{"compound": "Cu4NiCd", "space_group": "P4/mmm", "system": "on the lattice of Pt4NiCd", "method": "r2SCAN meta-GGA", "average DOS within approximately ±0.2 eV of the Fermi level [states/eV per atom]": 0.421}
{"compound": "rhombohedral Bi8Te3", "space_group": "R-3m", "method": "MACE-MPA-0 (machine-learned potential)", "volume [Å3/atom]": 37}
{"compound": "rhombohedral Si3H12AlN", "space_group": "R3m", "method": "mTASK", "calculated band gap Eg [eV]": 8.0}
{"compound": "tetragonal MoBaS4", "space_group": "I4_1/a", "method": "PET-MAD-S 1.6 (machine-learned potential)", "volume [Å3/atom]": 28}
{"compound": "monoclinic calcium disulfide (CaS2)", "space_group": "C2/c", "method": "HSE06 hybrid DFT", "calculated smallest direct gap [eV]": 2.414}
{"compound": "orthorhombic MgAsF5", "space_group": "Immm", "method": "AM05", "remark": "doubtful: the cell is unstable against strain in DFT", "compression modulus [GPa]": 60}
{"compound": "ErCoC", "space_group": "P42/mmc", "system": "-1.6% uniaxial strain along [100]", "method": "MACE-MPA-0 (machine-learned potential)", "total energy per atom referenced to zero strain [meV atom⁻¹]": 4.080, "uniaxial stress (+ tensile, − compressive) [GPa]": -5.686}
{"compound": "monoclinic InTlK4Cl6", "space_group": "C2/m", "system": "+1% biaxial strain in the (010) plane", "method": "r2SCAN meta-GGA", "calculated smallest direct gap [eV]": 3.809}
{"compound": "Hf2Ni2AlAs", "space_group": "I-42d", "method": "DFT (PBEsol)", "remark": "doubtful", "electron effective mass m* [m_e]": 0.47}
{"compound": "triclinic Sn3Ge3SeS3Te2", "space_group": "P1", "system": "P1 order with 50% unlike pairs", "method": "PET-OMAD-S (machine-learned potential)", "volume [Å3/atom]": 25}
{"compound": "trigonal Al2CrTa3C2", "space_group": "P3m1", "method": "PBEsol+DMFT", "largest paramagnetic-state d-shell local moment at long times [Bohr magnetons]": 0.340, "largest unscreened (instantaneous) d-shell local moment [Bohr magnetons]": 1.974, "m*/m_band": 1.154}
{"compound": "KCNS", "space_group": "Pbcm", "method": "DFT (PBEsol)", "volume [Å3/atom]": 20, "expt.": "volume = 20.93 Å³/atom (diffraction)"}